| crystal | space group | case | measured | method | remark | result |
|---|---|---|---|---|---|---|
| Zr3Al3C5 | P63/mmc | -1% uniaxial strain along [1-100] | - | DFT (PBE) | - | mean ε_trans 0.215 % |
| O₄TaTi | P-42₁m, tetragonal | ε_biax = -2.25% in the (001) plane, all other strains zero | - | hybrid DFT (HSE06) | - | calculated electronic band gap 1.6 eV |
| B₂Ir₃Pt₃Ti₂ | P4mm, tetragonal | - | - | DFT (PBEsol) | doubtful: it includes the strain energy of another functional's geometry | E_f -0.4 eV atom⁻¹ |
| magnesium monosulfide | P6₃mc, hexagonal | pressurized to 6 GPa | MgS (Fm-3m) at ambient pressure: volume 17.61 Å³/atom (diffraction) | CHGNet 0.3.0 (machine-learned potential) | - | mean atomic volume 21 Å³/atom |